Simulation summary

Compound & Space group & Method & Remark & Calculated bandgap energy [eV] & lab value \\
\hline
Al2VO(BO3)2 & R32 & HSE06 hybrid DFT & - & 3.63 & - \\
Mg3Ge2O5(OH)4 & P31m & HSE06 hybrid DFT & - & 4.82 & - \\
AlNaO$_3$Rb$_2$ & C2/m & HSE06 hybrid DFT & - & 4.26 & - \\
AlEuH$_6$Na & F$\bar{4}$3m & r2SCAN meta-GGA & - & 0.46 & - \\
AlCTaZr & P$\bar{6}$m2 & r2SCAN meta-GGA & - & 0.00 & - \\
BaGd$_2$S$_4$ & Pnma & HSE06 hybrid DFT & - & 2.62 & - \\
Ba$_3$N$_3$Ru & Cmcm & HSE06 hybrid DFT & - & 0.28 & - \\
BeI$_4$InRb & P2$_1$/m & r²SCAN+rVV10 & - & 2.93 & - \\
NaCuZrS3 & Cmcm & HSE06 hybrid DFT & - & 1.40 & band gap = 1.4 eV (powder, diffuse reflectance) \\
Na3Ca3AlSb4 & P63mc & HSE06 hybrid DFT & - & 1.00 & - \\
P$_2$PbRb$_4$Se$_8$ & Ibam & r²SCAN+rVV10 & - & 2.12 & P2PbRb4Se8 (orthorhombic): band gap = 2.22 eV \\
layered perovskite NaO$_4$TiY & Pbcm & HSE06 hybrid DFT & - & 4.15 & - \\
C$_{15}$H$_{11}$ClLiN$_3$O$_4$ & P$\bar{1}$ & r²SCAN+rVV10 & - & 2.94 & - \\
F$_5$V & Pnma & HSE06 hybrid DFT & - & 4.78 & - \\
Y4N2Te3 & Pnna & HSE06 hybrid DFT & - & 2.23 & - \\
CsO$_4$PmSi & P2$_1$/m & HSE06 hybrid DFT & 4f levels left out & 6.24 & - \\
CCaLa$_2$Sn & P4/mmm & r2SCAN meta-GGA & - & 0.00 & - \\
Br$_2$CsFHg & P2$_1$/m & HSE06 hybrid DFT & - & 3.21 & - \\
Cr$_2$RbSe$_4$ & C2/m & HSE06 hybrid DFT & - & 0.00 & - \\
C$_{11}$H$_{12}$N$_2$O$_9$ & P$\bar{1}$ & HSE06 hybrid DFT & - & 3.35 & - \\
Li4NiRhO6 & C2 & r²SCAN+U & - & 0.00 & - \\
CaFSe$_2$Sn & P4/nmm & HSE06 hybrid DFT & - & 0.00 & - \\
CaGe$_2$Ni$_3$ & P6/mmm & HSE06 hybrid DFT & - & 0.00 & - \\
Cu$_{12}$S$_{13}$Sb$_4$ tetrahedrite & - & HSE06 hybrid DFT & - & 0.00 & - \\